Relaxed structures from a DFT study of Er on Ta's site in Ta3N5 (Cmcm)

They can include metastable forms and reference structures, such as a clean host or a free molecule. Learned potentials proposed many of the starting structures, and made any amorphous part.

A periodic cell (ErN50Ta29, charge -2), relaxed in r2SCAN with forces of up to 0.12 eV/Å left:
80
Lattice="0 -10.2616 0 0 0 10.2984 -9.6807 -5.1308 0" pbc="T T T"
Ta -7.75 -11.637 0.625
Ta -3.863 -11.62 0.613
N -0.002 -7.026 0.623
Ta -9.679 -6.529 0.577
Ta -5.814 -6.489 0.614
Ta -1.929 -6.507 0.63
N -5.783 -12.24 0.722
N -7.742 -7.115 0.748
N -3.903 -7.108 0.713
N -1.939 -1.976 0.752
N -9.674 -14.978 1.101
N -7.735 -9.778 1.225
N -3.86 -9.767 1.228
N -5.823 -4.636 1.229
N -1.955 -4.643 1.223
Ta -5.801 -13.333 2.572
N -7.634 -12.523 2.575
Ta -7.763 -8.248 2.571
Ta -3.897 -8.205 2.572
Er -0.007 -8.243 2.573
N -5.822 -7.523 2.572
N -2.064 -7.386 2.571
Ta -1.94 -3.115 2.569
N -0.004 -2.477 2.571
N -3.866 -2.398 2.572
N -7.726 -9.777 3.922
N -3.857 -9.767 3.917
N -5.82 -4.637 3.919
N -1.956 -4.644 3.922
N -9.667 -14.98 4.046
N -5.782 -12.238 4.422
N -7.743 -7.113 4.39
N -3.903 -7.111 4.426
N -1.94 -1.979 4.391
Ta -7.752 -11.638 4.52
Ta -3.865 -11.62 4.535
N -0.004 -7.028 4.521
Ta -5.816 -6.49 4.532
Ta -1.933 -6.502 4.523
Ta 0.001 -1.403 4.572
Ta -7.732 -8.912 5.766
Ta -3.872 -8.885 5.763
Ta 0.001 -8.928 5.781
Ta -5.805 -3.757 5.763
Ta -1.944 -3.779 5.768
N -7.733 -13.435 5.921
N -9.676 -8.343 5.915
N -5.808 -8.294 5.92
N -1.937 -8.306 5.925
N -3.864 -3.16 5.916
N -7.702 -10.741 6.389
N -3.869 -10.742 6.375
N -5.809 -5.612 6.375
N -1.979 -5.61 6.387
N -0.005 -0.521 6.423
N -5.79 -12.964 7.721
N -9.671 -12.913 7.725
Ta -7.725 -12.28 7.722
Ta -3.853 -12.284 7.724
N -7.73 -7.843 7.723
N -3.873 -7.832 7.723
Ta -9.666 -7.192 7.721
Ta -5.797 -7.154 7.723
Ta -1.921 -7.149 7.726
N -1.937 -2.713 7.72
N -9.679 -5.654 9.019
N -7.692 -10.743 9.056
N -3.867 -10.743 9.066
N -5.805 -5.612 9.067
N -1.977 -5.61 9.053
N -7.734 -13.439 9.524
N -9.678 -8.346 9.529
N -5.809 -8.296 9.528
N -1.938 -8.305 9.524
N -3.865 -3.161 9.53
Ta -7.736 -8.909 9.675
Ta -3.876 -8.885 9.677
Ta 0 -8.929 9.659
Ta -5.808 -3.756 9.68
Ta -1.947 -3.782 9.673

A periodic cell (ErN50Ta29), relaxed in r2SCAN with forces of up to 0.39 eV/Å left:
80
Lattice="0 -10.2616 0 0 0 10.2984 -9.6807 -5.1308 0" pbc="T T T"
Ta -7.705 -11.649 0.63
Ta -3.842 -11.623 0.631
N -0.003 -7.19 0.576
Ta -9.674 -6.529 0.587
Ta -5.828 -6.492 0.625
Ta -1.968 -6.517 0.632
N -5.78 -12.234 0.71
N -3.901 -7.111 0.707
N -7.734 -7.141 0.763
N -1.942 -2.011 0.758
N -7.749 -9.804 1.215
N -3.862 -9.763 1.23
N -1.93 -4.671 1.212
N -5.821 -4.632 1.227
N -0.007 -0.02 1.893
N -7.635 -12.502 2.571
Ta -7.772 -8.275 2.574
Ta -3.901 -8.201 2.573
Er -0.005 -8.182 2.571
N -5.798 -7.522 2.574
N -2.053 -7.359 2.572
Ta -5.79 -3.069 2.573
Ta -1.916 -3.141 2.573
N -0.001 -2.69 2.575
N -3.882 -2.389 2.571
N -0.004 -0.023 3.259
N -7.735 -9.803 3.931
N -3.855 -9.764 3.917
N -1.944 -4.67 3.931
N -5.821 -4.632 3.92
N -5.781 -12.237 4.431
N -7.735 -7.142 4.383
N -3.901 -7.112 4.437
N -1.944 -2.012 4.385
Ta -7.708 -11.647 4.518
Ta -3.844 -11.622 4.52
Ta -5.832 -6.491 4.522
Ta -1.97 -6.513 4.514
N -0.003 -7.19 4.567
Ta -9.677 -6.525 4.569
Ta -7.751 -8.89 5.757
Ta -3.909 -8.887 5.754
Ta -5.774 -3.757 5.756
Ta -1.937 -3.756 5.758
N -9.679 -8.273 5.931
N -5.832 -8.292 5.934
N -3.848 -3.158 5.928
N -7.705 -13.445 5.962
Ta -0.003 -8.696 5.978
N -1.971 -8.314 5.968
N 0 -0.395 6.277
N -7.692 -10.73 6.375
N -3.863 -10.735 6.366
N -5.81 -5.605 6.368
N -1.995 -5.599 6.375
N -5.744 -12.911 7.723
N -9.678 -12.841 7.721
Ta -7.577 -12.199 7.725
Ta -3.808 -12.24 7.725
N -7.78 -7.776 7.721
N -3.93 -7.79 7.724
Ta -9.667 -7.063 7.724
Ta -5.847 -7.115 7.722
Ta -2.087 -7.069 7.723
N -1.896 -2.647 7.721
N -7.671 -10.728 9.065
N -3.852 -10.734 9.078
N -5.809 -5.604 9.076
N -2.013 -5.596 9.064
N 0.001 -0.392 9.177
N -7.707 -13.444 9.485
Ta -0.005 -8.695 9.459
N -9.68 -8.274 9.511
N -5.833 -8.292 9.514
N -1.971 -8.313 9.481
N -3.849 -3.158 9.52
Ta -7.753 -8.89 9.693
Ta -3.913 -8.887 9.688
Ta -5.775 -3.758 9.687
Ta -1.939 -3.757 9.69

A periodic cell (ErN50Ta29, charge +2), relaxed in r2SCAN with forces of up to 0.89 eV/Å left:
80
Lattice="0 -10.2616 0 0 0 10.2984 -9.6807 -5.1308 0" pbc="T T T"
Ta -9.672 -6.745 0.51
Ta -7.699 -11.652 0.629
Ta -3.858 -11.608 0.636
N -0.003 -7.193 0.568
Ta -5.808 -6.478 0.628
Ta -1.972 -6.518 0.632
N -5.78 -12.23 0.71
N -3.897 -7.109 0.708
N -7.736 -7.087 0.794
N -1.941 -1.968 0.783
N -7.73 -9.792 1.198
N -3.865 -9.756 1.233
N -1.951 -4.66 1.199
N -5.814 -4.623 1.23
N -0.022 -10.271 1.924
N -7.633 -12.491 2.575
Ta -7.753 -8.285 2.571
Ta -3.904 -8.199 2.575
Er -0.001 -8.136 2.579
N -5.794 -7.52 2.575
N -2.049 -7.342 2.576
Ta -1.94 -3.155 2.569
Ta -5.785 -3.068 2.574
N -0.001 -2.696 2.556
N -3.884 -2.393 2.574
N -0.015 -0.043 3.171
N -7.724 -9.787 3.948
N -3.857 -9.753 3.917
N -1.947 -4.656 3.948
N -5.814 -4.621 3.921
N -7.745 -7.079 4.346
N -5.78 -12.227 4.435
N -3.9 -7.105 4.438
N -1.934 -1.957 4.355
Ta -7.7 -11.647 4.525
Ta -3.857 -11.605 4.515
Ta -5.814 -6.476 4.52
Ta -1.976 -6.513 4.517
N -0.003 -7.188 4.587
Ta -9.676 -6.698 4.64
Ta -7.724 -8.921 5.776
Ta -3.915 -8.882 5.757
Ta -5.769 -3.752 5.758
Ta -1.964 -3.783 5.776
N -9.678 -8.285 5.908
N -5.841 -8.275 5.922
N -3.84 -3.146 5.92
N -7.703 -13.437 5.956
Ta -0.004 -8.683 6.002
N -1.973 -8.309 5.959
N -9.677 -5.535 6.24
N -7.685 -10.731 6.394
N -3.873 -10.728 6.364
N -5.802 -5.597 6.366
N -2.017 -5.598 6.392
N -5.731 -12.91 7.723
Ta -7.567 -12.228 7.727
Ta -3.8 -12.221 7.724
N -7.8 -7.764 7.724
N -3.942 -7.793 7.723
N 0 -7.714 7.729
Ta -5.857 -7.096 7.721
Ta -2.098 -7.091 7.723
Ta -9.667 -7.006 7.725
N -1.874 -2.634 7.723
N -7.66 -10.734 9.055
N -3.863 -10.731 9.082
N -5.802 -5.6 9.078
N -2.02 -5.604 9.056
N -9.678 -5.545 9.224
N -7.706 -13.441 9.492
Ta -0.007 -8.693 9.453
N -9.678 -8.305 9.526
N -5.837 -8.278 9.523
N -1.973 -8.312 9.489
N -3.846 -3.152 9.523
Ta -7.716 -8.924 9.666
Ta -3.914 -8.885 9.689
Ta -5.774 -3.758 9.689
Ta -1.975 -3.787 9.664

A periodic cell (ErN50Ta29, charge +2, atomic moments summing to 1.4 μB), relaxed in r2SCAN with forces of up to 1.63 eV/Å left:
80
Lattice="0 -10.2616 0 0 0 10.2984 -9.6807 -5.1308 0" pbc="T T T"
Ta -9.675 -6.71 0.539
Ta -7.697 -11.65 0.626
Ta -3.856 -11.615 0.631
N -0.002 -7.197 0.574
Ta -5.816 -6.487 0.626
Ta -1.976 -6.519 0.631
N -5.779 -12.232 0.711
N -3.9 -7.111 0.708
N -7.734 -7.124 0.778
N -1.942 -1.995 0.772
N -7.746 -9.798 1.206
N -3.861 -9.76 1.232
N -1.936 -4.665 1.205
N -5.822 -4.629 1.228
N -0.007 -10.253 1.913
N -7.632 -12.49 2.573
Ta -7.743 -8.291 2.573
Ta -3.901 -8.204 2.576
Er -0.005 -8.101 2.576
N -5.801 -7.531 2.574
N -2.055 -7.341 2.575
Ta -1.946 -3.159 2.572
Ta -5.79 -3.072 2.574
N -0.001 -2.642 2.569
N -3.879 -2.401 2.573
N -0.002 -0.013 3.191
N -7.733 -9.798 3.941
N -3.848 -9.76 3.918
N -1.937 -4.665 3.942
N -5.824 -4.628 3.921
N -5.779 -12.232 4.434
N -7.735 -7.124 4.366
N -3.902 -7.11 4.438
N -1.942 -1.996 4.37
Ta -7.7 -11.648 4.527
Ta -3.855 -11.615 4.519
Ta -5.82 -6.484 4.524
Ta -1.978 -6.515 4.52
N -0.003 -7.197 4.578
Ta -9.676 -6.697 4.595
Ta -7.721 -8.906 5.771
Ta -3.908 -8.887 5.758
Ta -5.774 -3.758 5.759
Ta -1.967 -3.772 5.771
N -9.678 -8.258 5.907
N -5.833 -8.288 5.932
N -3.846 -3.157 5.928
N -7.706 -13.44 5.965
Ta -0.004 -8.683 6.009
N -1.97 -8.31 5.967
N -9.678 -5.525 6.212
N -7.694 -10.728 6.385
N -3.865 -10.734 6.363
N -5.811 -5.603 6.367
N -2.009 -5.597 6.385
N -5.734 -12.907 7.723
Ta -7.563 -12.211 7.727
Ta -3.804 -12.227 7.724
N -7.8 -7.762 7.723
N -3.939 -7.79 7.725
N 0 -7.699 7.729
Ta -5.854 -7.104 7.723
Ta -2.102 -7.077 7.726
Ta -9.668 -7.005 7.717
N -1.875 -2.631 7.722
N -7.67 -10.728 9.059
N -3.851 -10.735 9.082
N -5.809 -5.604 9.08
N -2.012 -5.597 9.061
N -9.678 -5.531 9.223
Ta -0.007 -8.689 9.445
N -7.708 -13.44 9.486
N -9.678 -8.264 9.529
N -5.834 -8.289 9.517
N -1.971 -8.311 9.484
N -3.849 -3.159 9.519
Ta -7.718 -8.908 9.675
Ta -3.91 -8.888 9.688
Ta -5.776 -3.76 9.688
Ta -1.973 -3.773 9.673

A periodic cell (ErN50Ta29, charge +4), relaxed in r2SCAN with forces of up to 0.82 eV/Å left:
80
Lattice="0 -10.2616 0 0 0 10.2984 -9.6807 -5.1308 0" pbc="T T T"
Ta -2.002 -6.409 0.54
Ta -3.864 -11.595 0.595
Ta -5.811 -6.486 0.571
Ta -0.055 -1.43 0.552
N -5.794 -12.204 0.736
Ta -7.707 -11.693 0.729
N -1.978 -1.992 0.699
N -7.756 -6.931 0.912
N -3.834 -7.029 0.96
N -0.023 -9.842 1.125
N -7.77 -9.78 1.199
N -3.88 -9.757 1.192
N -2.066 -4.593 1.208
N -0.113 -6.854 1.344
N -5.948 -4.625 1.251
N -0.709 -6.923 2.52
N -7.591 -12.732 2.574
Ta -7.873 -8.331 2.573
Ta -4.14 -8.297 2.569
N -5.907 -7.753 2.574
Er -8.064 -4.835 2.596
Ta -1.982 -3.099 2.577
Ta -5.677 -3.022 2.574
N -0.077 -2.441 2.577
N -3.826 -2.256 2.575
N -0.163 -6.8 3.709
N -5.934 -4.616 3.897
N -2.06 -4.59 3.947
N -7.743 -9.764 3.963
N -0.054 -9.833 4.036
N -3.854 -9.749 3.959
N -3.839 -7.024 4.193
N -7.76 -6.875 4.196
N -5.805 -12.188 4.406
Ta -7.722 -11.693 4.389
N -1.983 -1.992 4.452
Ta -3.868 -11.587 4.554
Ta -5.817 -6.481 4.578
Ta -2.024 -6.398 4.625
Ta -0.06 -1.425 4.597
N -7.874 -13.342 5.765
Ta -7.747 -8.977 5.814
Ta -0.061 -9.041 5.798
Ta -3.866 -8.899 5.786
N -1.913 -8.22 5.838
Ta -5.888 -3.713 5.782
Ta -1.999 -3.686 5.788
N -9.671 -8.323 5.901
N -5.807 -8.245 5.859
N -3.953 -3.137 5.931
N -7.847 -10.776 6.364
N -3.896 -10.709 6.407
N -5.818 -5.585 6.367
N -1.97 -5.587 6.39
N -0.041 -0.552 6.449
N -5.934 -12.999 7.721
Ta -7.852 -12.26 7.726
Ta -3.928 -12.286 7.725
N -7.71 -7.852 7.727
N -0.037 -7.878 7.728
N -3.859 -7.832 7.723
Ta -9.661 -7.233 7.727
Ta -1.917 -7.151 7.73
Ta -5.799 -7.138 7.721
N -1.985 -2.697 7.721
N -3.883 -10.713 9.039
N -0.062 -0.546 9.003
N -7.798 -10.768 9.084
N -5.808 -5.593 9.079
N -1.941 -5.593 9.069
N -9.675 -8.325 9.545
N -3.949 -3.144 9.513
N -5.803 -8.25 9.588
N -1.921 -8.229 9.615
N -7.865 -13.353 9.667
Ta -7.74 -8.959 9.656
Ta -0.061 -9.038 9.671
Ta -3.866 -8.903 9.661
Ta -5.887 -3.723 9.665
Ta -1.999 -3.696 9.669

A periodic cell (ErN50Ta29, charge +1, atomic moments summing to 0.7 μB), relaxed in r2SCAN with forces of up to 0.85 eV/Å left:
80
Lattice="0 -10.2616 0 0 0 10.2984 -9.6807 -5.1308 0" pbc="T T T"
Ta -9.672 -6.644 0.536
Ta -7.703 -11.652 0.634
Ta -3.851 -11.618 0.634
N -0.003 -7.191 0.579
Ta -5.816 -6.487 0.626
Ta -1.968 -6.518 0.636
N -5.779 -12.232 0.713
N -3.899 -7.11 0.71
N -7.737 -7.122 0.77
N -1.939 -1.998 0.762
N -7.744 -9.801 1.209
N -3.863 -9.761 1.232
N -1.936 -4.668 1.209
N -5.816 -4.628 1.23
N -0.024 -10.262 1.87
N -7.634 -12.502 2.577
Ta -7.766 -8.282 2.574
Ta -3.902 -8.2 2.576
Er -0.003 -8.167 2.579
N -5.8 -7.519 2.575
N -2.051 -7.355 2.577
Ta -5.786 -3.067 2.577
Ta -1.921 -3.15 2.572
N 0 -2.697 2.55
N -3.878 -2.388 2.574
N -0.015 -0.068 3.179
N -7.736 -9.796 3.938
N -3.856 -9.758 3.919
N -1.938 -4.664 3.938
N -5.82 -4.626 3.923
N -5.78 -12.229 4.435
N -7.746 -7.114 4.37
N -3.901 -7.107 4.439
N -1.933 -1.986 4.375
Ta -7.705 -11.644 4.526
Ta -3.849 -11.614 4.52
Ta -5.824 -6.484 4.522
Ta -1.971 -6.512 4.518
N -0.002 -7.194 4.578
Ta -9.676 -6.573 4.59
Ta -7.743 -8.899 5.763
Ta -3.913 -8.884 5.759
Ta -5.77 -3.753 5.761
Ta -1.945 -3.763 5.762
N -9.678 -8.26 5.911
N -5.837 -8.283 5.928
N -3.843 -3.151 5.924
N -7.704 -13.441 5.964
Ta -0.004 -8.684 6.001
N -1.972 -8.312 5.968
N -9.678 -5.523 6.269
N -7.695 -10.727 6.385
N -3.863 -10.731 6.366
N -5.808 -5.6 6.368
N -2.001 -5.595 6.382
N -5.738 -12.91 7.723
N -9.68 -12.833 7.734
Ta -7.571 -12.207 7.729
Ta -3.806 -12.234 7.725
N -7.789 -7.775 7.723
N -3.936 -7.791 7.724
Ta -5.851 -7.11 7.721
Ta -2.094 -7.073 7.726
Ta -9.667 -7.045 7.714
N -1.886 -2.645 7.723
N -7.661 -10.731 9.066
N -3.854 -10.734 9.081
N -5.809 -5.603 9.078
N -2.022 -5.601 9.066
N -9.678 -5.534 9.197
N -7.708 -13.444 9.488
Ta -0.007 -8.695 9.464
N -9.679 -8.289 9.518
N -5.832 -8.286 9.518
N -1.971 -8.315 9.484
N -3.85 -3.157 9.52
Ta -7.732 -8.905 9.683
Ta -3.913 -8.888 9.689
Ta -5.775 -3.76 9.689
Ta -1.958 -3.771 9.68

A periodic cell (ErN50Ta29, charge +3, atomic moments summing to 0.7 μB), relaxed in r2SCAN with forces of up to 0.83 eV/Å left:
80
Lattice="0 -10.2616 0 0 0 10.2984 -9.6807 -5.1308 0" pbc="T T T"
Ta -9.677 -6.822 0.496
Ta -7.688 -11.649 0.619
Ta -3.86 -11.604 0.634
N -0.003 -7.198 0.564
Ta -5.811 -6.476 0.628
Ta -1.984 -6.516 0.624
N -5.778 -12.23 0.709
N -3.901 -7.108 0.708
N -7.736 -7.085 0.799
N -1.942 -1.959 0.792
N -7.729 -9.788 1.195
N -3.861 -9.754 1.233
N -1.956 -4.655 1.194
N -5.822 -4.623 1.228
N -9.673 -5.126 1.961
N -7.631 -12.48 2.572
Ta -7.732 -8.294 2.571
Ta -3.903 -8.201 2.574
Er -0.004 -8.053 2.575
N -5.795 -7.535 2.574
N -2.053 -7.329 2.574
Ta -1.963 -3.164 2.571
Ta -5.788 -3.071 2.572
N -0.002 -2.648 2.571
N -3.885 -2.407 2.572
N -9.67 -5.138 3.157
N -3.848 -9.754 3.916
N -5.821 -4.622 3.918
N -7.718 -9.789 3.955
N -1.952 -4.656 3.955
N -7.737 -7.084 4.345
N -5.779 -12.23 4.435
N -3.903 -7.107 4.438
N -1.942 -1.961 4.353
Ta -7.692 -11.651 4.531
Ta -3.86 -11.604 4.515
Ta -5.814 -6.472 4.522
Ta -1.987 -6.515 4.526
N -0.004 -7.198 4.586
Ta -9.678 -6.817 4.643
Ta -7.695 -8.926 5.788
Ta -3.908 -8.883 5.755
Ta -5.775 -3.755 5.756
Ta -1.994 -3.789 5.791
N -9.677 -8.29 5.917
N -5.832 -8.277 5.927
N -3.849 -3.149 5.923
N -7.707 -13.437 5.956
Ta -0.004 -8.693 6.012
N -1.97 -8.308 5.959
N -9.679 -5.545 6.192
N -7.682 -10.733 6.395
N -3.878 -10.729 6.36
N -5.802 -5.599 6.365
N -2.023 -5.599 6.396
N -5.73 -12.911 7.723
Ta -7.56 -12.234 7.726
Ta -3.801 -12.21 7.724
N -7.807 -7.752 7.725
N -3.943 -7.792 7.725
N -0.001 -7.72 7.725
Ta -5.858 -7.087 7.723
Ta -2.104 -7.096 7.724
Ta -9.668 -6.965 7.725
N -1.868 -2.622 7.723
N -7.662 -10.734 9.048
N -2.017 -5.601 9.05
N -3.866 -10.73 9.083
N -5.799 -5.599 9.081
N -9.678 -5.543 9.248
Ta -0.006 -8.691 9.435
N -7.708 -13.437 9.492
N -9.678 -8.297 9.526
N -5.834 -8.278 9.522
N -1.972 -8.307 9.491
N -3.85 -3.15 9.523
Ta -7.694 -8.928 9.655
Ta -3.911 -8.883 9.69
Ta -5.778 -3.756 9.688
Ta -1.997 -3.79 9.654

A periodic cell (ErN50Ta29, charge -2), relaxed in r2SCAN with forces of up to 0.11 eV/Å left:
80
Lattice="0 -10.2616 0 0 0 10.2984 -9.6807 -5.1308 0" pbc="T T T"
Ta -7.749 -11.64 0.624
Ta -3.867 -11.633 0.627
Ta -9.677 -6.498 0.588
Ta -5.806 -6.501 0.628
Ta -1.923 -6.511 0.624
N -0.001 -7.092 0.74
N -5.807 -12.23 0.758
N -7.748 -7.09 0.758
N -3.876 -7.099 0.757
N -1.935 -1.961 0.758
N -7.752 -9.79 1.232
N -3.901 -9.78 1.233
N -0.001 -9.778 1.169
N -1.94 -4.661 1.232
N -5.788 -4.649 1.234
N -0.006 -2.504 2.527
N -7.741 -12.708 2.568
Ta -7.763 -8.26 2.569
Ta -0.015 -8.283 2.601
Ta -3.896 -8.24 2.569
N -5.821 -7.556 2.559
N -1.95 -7.585 2.567
Ta -5.813 -3.109 2.571
Ta -1.947 -3.13 2.568
N -3.871 -2.423 2.558
N 0 -9.856 3.786
N -7.706 -9.79 3.919
N -3.874 -9.769 3.927
N -1.969 -4.663 3.917
N -5.796 -4.638 3.928
N -0.001 -7.052 4.333
N -5.783 -12.217 4.355
N -7.745 -7.109 4.362
N -3.901 -7.082 4.355
N -1.944 -1.987 4.365
Ta -7.736 -11.654 4.546
Ta -3.856 -11.621 4.535
Ta -5.827 -6.49 4.537
Ta -1.947 -6.525 4.55
Ta -0.003 -1.366 4.486
Ta -7.742 -8.91 5.746
Ta -1.928 -3.778 5.742
Er -9.674 -14.004 5.844
Ta -3.892 -8.873 5.767
Ta -5.779 -3.741 5.771
N -7.621 -13.311 5.944
N -9.675 -8.444 5.911
N -5.809 -8.26 5.911
N -3.859 -3.13 5.915
N -2.05 -8.183 5.952
N -0.009 -0.695 6.311
N -7.697 -10.728 6.388
N -3.861 -10.733 6.377
N -5.823 -5.601 6.377
N -1.98 -5.598 6.386
Ta -7.704 -12.261 7.733
Ta -3.842 -12.273 7.73
N -7.735 -7.86 7.731
Ta -9.669 -7.19 7.676
Ta -5.812 -7.142 7.732
Ta -1.949 -7.131 7.734
N -1.931 -2.73 7.731
N -5.757 -12.965 7.768
N -9.672 -12.8 7.833
N -3.91 -7.828 7.77
N -9.673 -5.622 9.036
N -7.7 -10.736 9.088
N -3.864 -10.739 9.074
N -5.805 -5.609 9.075
N -1.968 -5.607 9.088
N -7.725 -13.434 9.547
N -1.949 -8.307 9.544
Ta -0.001 -8.891 9.647
N -9.679 -8.317 9.57
N -5.82 -8.282 9.561
N -3.856 -3.149 9.562
Ta -7.754 -8.89 9.686
Ta -3.889 -8.887 9.681
Ta -5.798 -3.757 9.68
Ta -1.934 -3.763 9.684

A periodic cell (ErN50Ta29), relaxed in r2SCAN with forces of up to 0.14 eV/Å left:
80
Lattice="0 -10.2616 0 0 0 10.2984 -9.6807 -5.1308 0" pbc="T T T"
Ta -7.744 -11.572 0.621
Ta -3.89 -11.619 0.605
Ta -9.639 -6.456 0.561
Ta -5.763 -6.486 0.593
N -7.72 -7.066 0.749
Ta -1.921 -6.496 0.689
N -1.914 -1.931 0.732
N -9.667 -12.179 0.754
N -5.82 -12.208 0.761
N -3.859 -7.101 0.785
N -9.68 -14.876 1.153
N -3.883 -9.771 1.216
N -7.767 -9.716 1.216
N -5.819 -4.655 1.226
N -1.945 -4.622 1.237
Ta -5.825 -3.129 2.548
Ta -1.961 -3.06 2.529
N -3.887 -2.434 2.522
Ta -9.642 -13.427 2.588
N -7.749 -12.684 2.563
Ta -3.852 -8.298 2.634
Ta -7.714 -8.21 2.588
N -5.768 -7.578 2.619
N -1.917 -7.569 2.551
N -9.678 -7.479 2.562
N -9.56 -14.975 3.818
N -3.785 -9.823 3.929
N -7.743 -9.734 3.917
N -5.715 -4.686 3.922
N -1.89 -4.602 3.873
N -5.82 -12.246 4.321
N -0.012 -7.073 4.382
N -7.729 -7.042 4.408
Ta -1.897 -6.395 4.382
N -1.992 -2.071 4.356
Ta -0.043 -1.388 4.415
Ta -3.916 -11.653 4.514
Ta -7.718 -11.595 4.542
N -3.755 -7.211 4.5
Ta -5.739 -6.554 4.56
Ta -5.767 -3.78 5.733
Er -9.58 -13.92 5.803
Ta -7.704 -8.824 5.777
Ta -1.917 -3.74 5.785
Ta -3.633 -9.036 5.906
N -5.776 -8.314 5.929
N -3.848 -3.197 5.912
N -0.001 -3.025 5.908
N -7.579 -13.305 5.953
N -1.89 -9.788 6.245
N -4.266 -10.853 6.347
N -1.898 -5.702 6.281
N -0.915 -0.492 6.303
N -7.738 -10.68 6.363
N -5.803 -5.621 6.383
Ta -3.922 -12.27 7.698
Ta -7.687 -12.208 7.724
N -3.763 -7.8 7.654
N -7.758 -7.724 7.711
Ta -5.775 -7.16 7.674
N -1.969 -2.799 7.737
Ta -0.093 -1.957 7.718
N -5.775 -12.99 7.782
N -9.675 -12.747 7.787
Ta -1.895 -6.966 7.874
N -9.631 -5.533 8.989
N -7.693 -10.677 9.081
N -3.804 -10.729 9.056
N -5.761 -5.607 9.073
N -1.934 -5.549 9.121
N -7.729 -13.371 9.531
N -5.769 -8.285 9.494
N 0 -3.08 9.485
N -1.924 -8.246 9.58
N -3.873 -3.144 9.589
Ta -9.659 -13.943 9.651
Ta -3.84 -8.883 9.687
Ta -7.725 -8.823 9.652
Ta -5.809 -3.752 9.669
Ta -1.959 -3.676 9.713

A periodic cell (ErN50Ta29, charge -1, atomic moments summing to 0.7 μB), relaxed in r2SCAN with forces of up to 0.40 eV/Å left:
80
Lattice="0 -10.2616 0 0 0 10.2984 -9.6807 -5.1308 0" pbc="T T T"
Ta -7.741 -11.579 0.623
Ta -3.883 -11.624 0.607
Ta -9.643 -6.46 0.563
Ta -5.763 -6.489 0.594
N -9.667 -12.178 0.748
N -7.719 -7.068 0.746
Ta -1.917 -6.487 0.67
N -1.912 -1.936 0.737
N -5.816 -12.208 0.759
N -3.857 -7.098 0.778
N -3.878 -9.77 1.219
N -7.764 -9.721 1.216
N -0.002 -9.748 1.155
N -5.818 -4.657 1.225
N -1.935 -4.624 1.237
Ta -1.961 -3.068 2.545
N -3.886 -2.44 2.521
Ta -9.654 -13.419 2.593
N -7.745 -12.687 2.553
Ta -3.845 -8.285 2.631
Ta -7.719 -8.21 2.589
N -5.766 -7.571 2.609
N -1.918 -7.554 2.561
N -9.671 -7.487 2.564
Ta -5.823 -3.13 2.554
N -9.584 -14.964 3.818
N -3.786 -9.802 3.927
N -7.729 -9.736 3.915
N -5.728 -4.681 3.922
N -1.91 -4.605 3.895
N -5.819 -12.244 4.322
N -1.994 -2.017 4.334
N 0 -7.05 4.362
N -7.721 -7.047 4.406
Ta -1.897 -6.421 4.449
Ta -0.042 -1.376 4.432
Ta -7.719 -11.605 4.545
Ta -3.913 -11.63 4.525
N -3.767 -7.195 4.495
Ta -5.747 -6.555 4.559
Ta -5.778 -3.777 5.736
Er -9.657 -13.904 5.805
Ta -7.69 -8.832 5.77
Ta -1.917 -3.725 5.773
N -7.602 -13.313 5.945
Ta -3.588 -8.992 5.893
N -5.761 -8.32 5.922
N -9.669 -8.17 5.899
N -3.856 -3.181 5.902
N -1.881 -9.854 6.261
N -1.896 -5.614 6.334
N -0.92 -0.549 6.321
N -4.245 -10.833 6.355
N -7.738 -10.685 6.366
N -5.793 -5.62 6.383
Ta -3.921 -12.264 7.686
Ta -7.692 -12.219 7.719
N -3.776 -7.807 7.663
N -7.746 -7.735 7.707
Ta -5.775 -7.164 7.674
N -1.973 -2.788 7.743
Ta -0.084 -1.96 7.707
N -5.778 -12.997 7.777
N -9.669 -12.755 7.797
Ta -1.9 -7 7.818
N -9.626 -5.538 8.99
N -7.691 -10.684 9.079
N -3.808 -10.73 9.062
N -5.76 -5.609 9.07
N -1.942 -5.562 9.106
N -7.726 -13.379 9.535
N -5.771 -8.288 9.499
N -9.678 -8.219 9.486
N -1.925 -8.252 9.57
N -3.873 -3.145 9.589
Ta -9.662 -13.948 9.651
Ta -3.838 -8.884 9.69
Ta -7.728 -8.831 9.65
Ta -5.806 -3.754 9.669
Ta -1.958 -3.692 9.696
